Computed values

DFT (LDA) run on lanthanum yttrium gallium oxide (LaYGa₂O₆) (R32), at 10 GPa finished: calculated smallest direct gap = 3.917 eV
LAK run on cadmium tin oxide (CdSnO₃) (C2/m), (001) biaxial strain, ε = -3% finished: calculated smallest direct gap = 1.341 eV [experiment: unstrained CdSnO3 (Pnma): band gap 3.0 eV (powder)]
DFT-PBE run on lanthanum tantalum oxide (LaTaO₄) (P2/c), cell parameters taken from YTaO₄ finished: calculated smallest direct gap = 4.344 eV
DFT (LDA) run on γ-Ge₃N₄ finished: calculated smallest direct gap = 2.077 eV
DFT-PBEsol run on rutile TiO2 (P42/mnm), +3% biaxial strain in the (110) plane, other dimensions held finished: calculated smallest direct gap = 1.772 eV [experiment: unstrained TiO2 (rutile, P42/mnm): smallest direct gap 3.2 eV]
DFT-r2SCAN run on ordered Sc₀.₇₅In₀.₂₅N (R3̄m) finished: calculated smallest direct gap = 1.585 eV
DFT-r2SCAN run on ordered Cd₀.₆Zn₀.₄O (R3̄m), -1% strain applied along the [0001] axis finished: calculated smallest direct gap = 0.633 eV [experiment: Cd0.6Zn0.4O (alloy, Fm-3m): smallest direct gap 2.7 eV (film)]
HSE06@PBE run on Ga₂Al₃P₂As₃ (Imm2), -3% biaxial strain in (100), no Poisson relaxation finished: calculated smallest direct gap = 1.923 eV